Calculated properties

gadolinium scandate [Pnma, orthorhombic] | HSEsol | mean atomic volume: 12.2 Å³/atom [experimental value: volume = 12.47 Å³/atom (diffraction)]
Nb3Se5Cl7 [P21/m, monoclinic] | HSEsol | mean atomic volume: 26.4 Å³/atom [experimental value: volume = 24.81 Å³/atom (diffraction)]
beta-Na2S2 [P63/mmc] | r2SCANh | mean atomic volume: 21.9 Å³/atom [experimental value: Na2S2 (R-3m): volume = 26.23 Å³/atom (diffraction)]
L12 NbRh3 | PBE+D3 | mean atomic volume: 14.3 Å³/atom [experimental value: volume = 14.34 Å³/atom (diffraction)]
perovskite erbium orthoferrite | PBE0 | mean atomic volume: 11.0 Å³/atom [experimental value: volume = 11.15 Å³/atom (diffraction)]
Ni2ZrSn [Fm-3m, cubic] | r2SCAN0 | mean atomic volume: 15.1 Å³/atom [experimental value: volume = 15.38 Å³/atom (diffraction)]
rhombohedral boron carbide [R-3m, rhombohedral] | r2SCAN-L | mean atomic volume: 7.4 Å³/atom
Ti5Ge3 [P63/mcm] | vdW-DF-cx | mean atomic volume: 15.7 Å³/atom [experimental value: volume = 16.06 Å³/atom (diffraction)]
Ag2MoI4O14 [C2/c, monoclinic] | GGA-PBE | mean atomic volume: 15.8 Å³/atom [experimental value: volume = 14.80 Å³/atom (293 K, diffraction)]
monoclinic KLuW | rVV10 | mean atomic volume: 13.2 Å³/atom [experimental value: volume = 12.85 Å³/atom (293 K, diffraction)]
CsYTe3O8 [R-3, rhombohedral] | rVV10 | mean atomic volume: 17.9 Å³/atom [experimental value: volume = 17.48 Å³/atom (298 K, diffraction)]
EuRu4Sb12 [Im-3] | r2SCAN+D3 | mean atomic volume: 23.6 Å³/atom
B2 TiCo | r2SCAN0 | mean atomic volume: 13.8 Å³/atom
YGa2 [P6/mmm] | r²SCAN | mean atomic volume: 20.8 Å³/atom [experimental value: volume = 21.10 Å³/atom (diffraction)]
orthorhombic dimolybdenum carbide | optB86b-vdW | mean atomic volume: 12.4 Å³/atom
α-titanium sesquioxide | r2SCAN+rVV10 | mean atomic volume: 10.2 Å³/atom [experimental value: volume = 10.44 Å³/atom (diffraction)]